Calculated properties

- Lu$_2$Pt$_3$Ge [P6$_3$/mmc]: r²SCAN mean atomic volume 17.8 Å³/atom
- L21 ScPt$_2$Sn: r²SCAN mean atomic volume 17.7 Å³/atom; vs observed: volume = 17.28 Å³/atom (diffraction)
- Li$_3$CrF$_6$ [P$\bar{3}$1c]: r2SCAN+U mean atomic volume 10.1 Å³/atom
- Li$_2$TiTeO$_6$ [Pnn2]: GGA-PBE mean atomic volume 10.8 Å³/atom
- RbNiF4 [P21/c]: r2SCAN+U mean atomic volume 14.2 Å³/atom
- Fe$_2$(TeO$_3$)$_3$ [P6$_3$/m]: r2SCAN+U mean atomic volume 15.4 Å³/atom
- Li$_2$NiBN [P4/nmm]: GGA-PBE mean atomic volume 8.9 Å³/atom
- Y$_2$CrO$_5$ [Pnma]: r2SCAN+U mean atomic volume 13.1 Å³/atom
- CsFe$_2$F$_7$ [P4/mbm]: r2SCAN+U mean atomic volume 15.6 Å³/atom
- Rb3K7Cd3O8 [Cm]: GGA-PBEsol mean atomic volume 20.0 Å³/atom
- Cs3Mn4Te6 [F222]: GGA-PBE mean atomic volume 36.0 Å³/atom
- In$_2$AlI$_7$ [P1]: GGA-PBEsol mean atomic volume 43.2 Å³/atom